Computed values

When Pb (P63/mmc) is measured, the volume is 29.31 Å³/atom (diffraction). N12 predicts that hcp Pb (P63/mmc) has a mean atomic volume of 30.4 Å3/atom.

GGA-PBEsol predicts that Sr2Ni3 (P-3m1, no. 164) has a mean atomic volume of 24.3 Å3/atom.

r²SCAN gives Li2InAlSe4 (I-4, no. 82) a mean atomic volume of 24.7 Å3/atom.

LDA predicts that In2Al2SbAs3 (P-4m2, no. 115) (uniaxial strain ε = +1.5% along [001]) has a mean atomic volume of 26.3 Å3/atom.